Simulation summary

When TiCrSi3C5 (P3m1) (-0.5% biaxial strain parallel to (0001)) is calculated with r²SCAN+rVV10, the largest local spin magnetic moment μ_spin is 1.793 μB, the E(ε) − E(0) is 0.820 meV/atom and the average in-plane stress (tensile positive) is -2.389 GPa.

We ran PBEsol+U on TiMnF6 (Fm-3m) (+1% strain applied along the [111] axis) and found that its largest local spin magnetic moment μ_spin is 4.252 μB, its E(ε) − E(0) is 0.082 meV/atom and its σ_uniaxial (tensile > 0) is 0.211 GPa.

We ran vdW-DF2 on orthorhombic CuGeO3 (Pmma) (remark: not the ground state) and found that its largest local spin magnetic moment μ_spin is 0.052 μB.

We ran BEEF-vdW on MnSrBaTeO6 (F-43m) (remark: not the ground state) and found that its largest local spin magnetic moment μ_spin is 4.422 μB.

When OsHBr6 (C2/m) (pressurized to 2 GPa) is calculated with optB88-vdW, the largest local spin magnetic moment μ_spin is 1.264 μB.

When Y3MoO6 (R-3) is calculated with WC, the largest local spin magnetic moment μ_spin is 2.346 μB.

We ran HSE06+D3(BJ) on NiAgC4N4 (Cmcm) and found that its largest local spin magnetic moment μ_spin is 0.585 μB.

When cubic perovskite VRbF3 is calculated with WC, the largest local spin magnetic moment μ_spin is 2.524 μB.

When VHfSi2O7 (C2) is calculated with LDA+U, the largest local spin magnetic moment μ_spin is 2.724 μB.

When ZrMnO3 (R-3) is calculated with BLYP, the largest local spin magnetic moment μ_spin is 4.487 μB.

When brannerite-type MnV2O6 (C2/m) is calculated with DFT (LDA), the largest local spin magnetic moment μ_spin is 4.089 μB.

Measurements on unstrained FeNaCs2Cl6 (Fm-3m) find an ordered moment of 3.4 μB (for Fe, 1.5 K, neutron powder diffraction). We ran DFT-PBEsol on FeNaCs2Cl6 double perovskite (Fm-3m) (under +0.75% shear between [001] and [110]) and found that its largest local spin magnetic moment μ_spin is 3.900 μB, its E(ε) − E(0) is 0.054 meV/atom and its shear stress is 0.086 GPa.

We ran rMS-RPBEl on NiCs2F5 (P4/mmm) and found that its largest local spin magnetic moment μ_spin is 0.773 μB.

We ran DFT (r2SCAN) on VS2 (Pa-3) and found that its largest local spin magnetic moment μ_spin is 2.474 μB.

When MoF2Cl2 (P2/c) (pressurized to 4.5 GPa) is calculated with DFT-PBEsol, the largest local spin magnetic moment μ_spin is 0.362 μB.

We ran hybrid DFT (HSE06) on Bi2EuLi3S6 (C2/m) and found that its largest local spin magnetic moment μ_spin is 6.124 μB.

When VLa2CaO6 (R-3) is calculated with r²SCAN+rVV10, the largest local spin magnetic moment μ_spin is 0.925 μB.

We ran hybrid DFT (HSE06) on MnVCs2F6 (Fm-3m) and found that its largest local spin magnetic moment μ_spin is 4.516 μB.

When FeLaSr2O6 (Fm-3m) is calculated with hybrid DFT (HSE06) (remark: not the ground state), the largest local spin magnetic moment μ_spin is 2.826 μB.

We ran mTASK on MgVO3 (Cmcm) (+1.6% biaxial strain in the (100) plane, other dimensions held) and found that its largest local spin magnetic moment μ_spin is 1.153 μB.

We ran mBJ on Fe2SrO6 (P-31m) (remark: not the ground state) and found that its largest local spin magnetic moment μ_spin is 2.072 μB.

Experimentally, unstrained MnO (Fm-3m) has an ordered moment of 5 μB (for Mn, neutron diffraction). When MnO (P63mc) (in the CdO lattice) is calculated with DFT-PBEsol, the largest local spin magnetic moment μ_spin is 4.314 μB.

Experiment gives MoVO5 (P4/n) an ordered moment of 0.41 μB (for V, 2 K, neutron powder diffraction). We ran r²SCAN+D3(BJ) on MoVO5 (P4/n) and found that its largest local spin magnetic moment μ_spin is 0.723 μB.

We ran r²SCAN+rVV10 on Mg2CuAs2O8 (P-1) and found that its largest local spin magnetic moment μ_spin is 0.700 μB.